First-principles data

Sr2ZrTiO6 (Fm-3m) by GGA-PBE => atomic volume 13.4 Å3/atom
ZnO (P42/mnm), -2.25% uniaxial strain along [100] by PET-OMat-S (machine-learned potential) => atomic volume 12.9 Å3/atom; vs measured: unstrained ZnO (P63mc): volume 11.90 Å³/atom (293 K, diffraction)
TiSe (P63/mmc), +1.2% biaxial strain in the (0001) plane by r2SCAN+rVV10 => atomic volume 17.2 Å3/atom; vs measured: unstrained TiSe (P63/mmc): volume 17.06 Å³/atom (diffraction)
BiSb3Se4Te2 (Pm) by r2SCAN+D3(BJ) => atomic volume 29.4 Å3/atom
ordered Sn0.5Si0.5O2 (C2221), +2% biaxial strain in the (001) plane by PET-MAD-S 1.6 (machine-learned potential) => atomic volume 16.8 Å3/atom
Zn3Sn2SSe4 (Cm) by LDA => atomic volume 20.6 Å3/atom
BiAs (R3m) by r²SCAN => atomic volume 28.7 Å3/atom
Fe2BiTiO6 (R3), -0.75% uniaxial strain along [0001] by GGA-PBEsol (remark: not the ground state) => atomic volume 11.4 Å3/atom
Sn (Fm-3m) by LDA => atomic volume 26.3 Å3/atom; vs measured: Sn (I41/amd): volume 27.06 Å³/atom (298 K, diffraction)
Al2GaP2As (P3m1) by GGA-PBEsol => atomic volume 21.1 Å3/atom
ordered Sn0.125Si0.875C (Pm), +1.5% biaxial strain in the (001) plane by GFN1-xTB (tight binding) => atomic volume 11.8 Å3/atom
MnNiF4 (Cmmm) by GGA-PBE => atomic volume 12.4 Å3/atom